C10H20CuN2O4 (P1): calculated and measured properties

Volume
- calculated, r2SCAN+rVV10: 7.73 Å³/atom
- experiment: 8.20 Å³/atom (295 K, diffraction)